First-principles data

1. Li2CuCoO4 [Imma], (110) surface: DFT (r2SCAN) ionization energy 4.98 eV
2. antimonselite (Sb2Se3), (100) slab: r2SCAN+rVV10 ionization energy 5.32 eV [measured: ionisation energy 5.13 eV (orthorhombic, Pbnm setting, (100) face, XPS valence band edge and secondary electron cut-off)]
3. ordered Mg0.75Cd0.25S [R-3m, #166], (01-18) slab: DFT (r2SCAN) ionization energy 5.59 eV
4. CrO(PO4) [Pnma, #62], (101) slab: r2SCAN+rVV10 ionization energy 7.28 eV
5. GeS [Cmcm, #63], (010) slab: r2SCAN+rVV10 ionization energy 5.09 eV [measured: GeS (orthorhombic (GeS-type, Pnma)): ionisation energy 5.7 eV (photoemission)]
6. CdIn4As4Se [R3m], (11-20) surface: r2SCAN+rVV10 ionization energy 5.22 eV
7. MgGeP2 [I-42d, #122], (110) slab: r2SCAN+rVV10 ionization energy 5.68 eV
8. Ra3Ga3N5 [C2/c, #15], (100) slab: DFT (r2SCAN) ionization energy 1.91 eV
9. monoclinic Lu2O3 [C2/m, #12], (20-1) slab: DFT (r2SCAN) ionization energy 6.51 eV
10. ordered Mg0.5Hg0.5SnP2 [I-4, #82], (100) slab: r2SCAN+rVV10 ionization energy 5.29 eV
11. In6TeO12 [R-3, #148], (0001) slab: r2SCAN+rVV10 ionization energy 7.21 eV
12. LiInS2 [Pna21], (010) surface: r2SCAN+rVV10 ionization energy 6.46 eV